First-principles data

| compound | symmetry | case | method | remark | result | experiment |
|---|---|---|---|---|---|---|
| PBr5 | Pbcm | neutral phosphorus monovacancy, simulation box of 48 atoms | HSE06 | - | calculated widest gap near the Fermi level 1.378 eV; calculated gap between filled and empty levels 0.802 eV; net spin moment of the cell 1 μB; largest spin moment on one atom 0.301 μB | - |
| CsK2PdF5 | P4/mbm | neutral antisite potassium on the cesium sublattice, simulation box of 36 atoms | r²SCAN-L | - | calculated widest gap near the Fermi level 2.493 eV; calculated gap between filled and empty levels 2.493 eV | - |
| Ga4AlP3Sb2 | Cm | lead on the gallium site (site 2 of 4), 1 out of 12 | HSE06 | - | calculated widest gap near the Fermi level 0.461 eV; calculated gap between filled and empty levels 0.000 eV | - |
| SrPbTi2O6 | C2/m | neutral strontium monovacancy, simulation box of 40 atoms | DD-r²SCANH | - | calculated widest gap near the Fermi level 3.107 eV; calculated gap between filled and empty levels 3.107 eV | Pb0.5Sr0.5TiO3 (alloy): optical gap = 3.55 eV (film) |
| AlBAs2 | Cm | - | r2SCAN | - | calculated widest gap near the Fermi level 0.735 eV; calculated gap between filled and empty levels 0.735 eV | - |
| zircon-type YVO4 | - | gallium on the vanadium site, 1 out of 8 | PBEsol | - | calculated widest gap near the Fermi level 2.793 eV; calculated gap between filled and empty levels 0.000 eV | undoped YVO4 (zircon, I41/amd): band gap = 3.8 eV (single crystal, optical absorption and reflectance) |
| In3AlP3Sb | Pm | neutral Sb interstitial, 32-atom cell | HISS | - | calculated widest gap near the Fermi level 0.362 eV; calculated gap between filled and empty levels 0.362 eV; net spin moment of the cell 1 μB; largest spin moment on one atom 0.250 μB | - |
| AlBP2 | Pmn2_1 | - | HISS | - | calculated widest gap near the Fermi level 1.560 eV; calculated gap between filled and empty levels 1.560 eV | - |
| HgTe | P3_221 | magnesium on the mercury site, Mg doping level: 16.7% | r2SCAN | - | calculated widest gap near the Fermi level 1.042 eV; calculated gap between filled and empty levels 1.042 eV | undoped HgTe (F-43m): band gap = 0 eV (a semimetal, at an unstated temperature) |
| Na3Ca3AlAs4 | P63mc | - | HSE06 | - | calculated widest gap near the Fermi level 1.603 eV; calculated gap between filled and empty levels 1.603 eV | - |
| Li2TiTeO6 | R3 | - | HSE06 | - | calculated widest gap near the Fermi level 4.066 eV; calculated gap between filled and empty levels 4.066 eV | Li2TiTeO6 (Pnn2): band gap = 3.67 eV |
| TiPtS4 | P-3m1 | neutral antisite titanium on the platinum sublattice, simulation box of 36 atoms | r²SCAN+rVV10 | - | calculated widest gap near the Fermi level 0.268 eV; calculated gap between filled and empty levels 0.268 eV | - |
| RbBiF6 | R-3 | neutral O interstitial, 24-atom cell | PBEsol | doubtful | calculated widest gap near the Fermi level 3.047 eV | - |
| HfPtSe2Te2 | - | neutral antisite platinum on the hafnium sublattice in a sheet, simulation box of 36 atoms | HSE06 | - | calculated widest gap near the Fermi level 0.847 eV; calculated gap between filled and empty levels 0.847 eV | - |
| Cs2BaSn2S4 | C2/m | neutral sulfur monovacancy (6-fold site), simulation box of 27 atoms | HSE06 | - | calculated widest gap near the Fermi level 1.006 eV; calculated gap between filled and empty levels 1.006 eV | - |
| Cd5S3Se2 | C2 | - | LDA | - | calculated widest gap near the Fermi level 0.594 eV; calculated gap between filled and empty levels 0.594 eV | - |
| post-perovskite MgGeO3 | Cmcm | titanium on the germanium site, 1 out of 6 | HSE06 | - | calculated widest gap near the Fermi level 4.381 eV; calculated gap between filled and empty levels 4.381 eV | undoped MgGeO3 (Pbca): optical gap = 5.68 eV (polycrystal, 295 K, diffuse reflectance) |
| wolframite-type ScNbO4 | P2/c | - | GW (G₀W₀@r²SCAN) | - | calculated widest gap near the Fermi level 5.277 eV; calculated gap between filled and empty levels 5.277 eV | optical gap = 4.8 eV (from a fit with excitons, not a Tauc plot, at room temperature, by diffuse reflectance, on a powder) |
| CdIn2O4 | I4_1/amd | beryllium on the indium site, 1 out of 8 | HSE06 | - | calculated widest gap near the Fermi level 1.654 eV; calculated gap between filled and empty levels 0.224 eV; net spin moment of the cell 1 μB; largest spin moment on one atom 0.405 μB | - |
| Mg2SiO4 | P-3m1 | chromium on the silicon site, 1 out of 6 | DD-r²SCANH | - | calculated widest gap near the Fermi level 6.662 eV; calculated gap between filled and empty levels 6.662 eV; net spin moment of the cell 2 μB; largest spin moment on one atom 1.955 μB | undoped Mg2SiO4 (forsterite, Pnma): band gap = 8.7 eV (300 K, normal-incidence specular reflectance) |
| Ge3Si | Pm | tin on the germanium site (site 3 of 12), 1 out of 24 | r2SCAN | - | calculated widest gap near the Fermi level 0.453 eV; calculated gap between filled and empty levels 0.453 eV | - |
| MgCd3S3Se | Pm | neutral cadmium monovacancy (site 2 of 3), simulation box of 32 atoms | HSE06 | - | calculated widest gap near the Fermi level 2.254 eV; calculated gap between filled and empty levels 2.254 eV | - |
| KAuBr6 | P-1 | - | HSE06 | - | calculated widest gap near the Fermi level 2.249 eV; calculated gap between filled and empty levels 2.249 eV | - |
| BaCuAsS4 | I-4 | neutral S interstitial, 28-atom cell | HSE06 | - | calculated widest gap near the Fermi level 2.226 eV; calculated gap between filled and empty levels 2.226 eV | - |
| MgCdS2 | R3m | neutral Cd vacancy (site 1 of 2), 32-atom cell | DD-PBE0 | - | calculated widest gap near the Fermi level 2.058 eV; calculated gap between filled and empty levels 0.605 eV; net spin moment of the cell 2 μB; largest spin moment on one atom 0.441 μB | - |
| MgSeO4 | I-4 | sulfur on the selenium site, 1 out of 8 | r²SCANh | - | calculated widest gap near the Fermi level 5.905 eV; calculated gap between filled and empty levels 5.905 eV | - |
| La2Zr2O5Te2 | I4/mmm | neutral oxygen monovacancy (2-fold site), simulation box of 33 atoms | DD-RSH-CAM+SOC | - | calculated widest gap near the Fermi level 2.010 eV; calculated gap between filled and empty levels 2.010 eV | - |
| BaSe3 | Cmcm | - | TASK | - | calculated widest gap near the Fermi level 1.321 eV; calculated gap between filled and empty levels 1.321 eV | BaSe3 (P-421m): band gap = 1.6 eV (powder, optical absorption edge) |
| Ga2B4As3Sb3 | P3m1 | aluminum on the boron site (site 3 of 4), 1 out of 12 | HSE06 | - | calculated widest gap near the Fermi level 0.764 eV; calculated gap between filled and empty levels 0.764 eV | - |
| InGa3PAs3 | P1 | - | MVS | - | calculated widest gap near the Fermi level 1.620 eV; calculated gap between filled and empty levels 1.620 eV | - |
| hexagonal YGaO3 | P6_3cm | rhodium on the gallium site, 1 out of 6 | HSE06 | - | calculated widest gap near the Fermi level 2.453 eV; calculated gap between filled and empty levels 2.453 eV; net spin moment of the cell 2 μB; largest spin moment on one atom 1.304 μB | - |
| cubic Hf3N4 | I-43d | nickel on the hafnium site, 1 out of 12 | HSE06 | doubtful: the moment doesn't fit the electron count, so bands are partly filled on this k-mesh | calculated widest gap near the Fermi level 0.423 eV; calculated gap between filled and empty levels 0.000 eV; net spin moment of the cell 1.25 μB; largest spin moment on one atom 1.381 μB | undoped Hf3N4 (I-43d): band gap = 2.05 eV (soft X-ray absorption and emission spectroscopy) |